Calculated properties

Formula, Symmetry, System, experiment, Theory, Atomic volume [A^3/atom]
triclinic copper tungstate, -, -, volume = 11.10 Å³/atom (diffraction), PET-OMat-S (machine-learned potential), 11.8
rock-salt indium nitride, -, -, InN (P63mc): volume = 15.39 Å³/atom (diffraction), r2SCAN meta-GGA, 12.6
SbSe2, P63/mmc, -, -, r²SCAN+D3(BJ), 25.3
Fe5Si, C2/m, spin-paired calculation, -, r2SCAN meta-GGA, 10.2
titanium dioxide, P63/mmc, -, "TiO2 (P42/mnm): volume = 10.39 Å³/atom (300 K, diffraction)", LAK, 24.8
Ru2Ge, P-62m, -, -, HSE06 hybrid DFT, 14.0
Ge3Si2, Imma, -, -, SCAN+rVV10, 21.3
HfMo2Se8, P-3m1, -, -, HSE06+D3, 29.1